DFT results

formula, space group, theory, result, experimental value
CsCuZrS₃, "Cmcm, #63", HSE06, theoretical Eg^dir 1.52 eV; theoretical band gap with SOC 1.52 eV, band gap 1.42 eV (diffuse reflectance)
Mg2ZnCrN4, I-42m, r2SCAN, theoretical Eg^dir 1.93 eV, -
FrEuMnSe₃, "Cmcm, #63", HSE06, theoretical Eg^dir 0.45 eV, -
Rb₂PdBr₃F, "Amm2, #38", HSE06, theoretical Eg^dir 2.55 eV; theoretical band gap with SOC 2.49 eV, -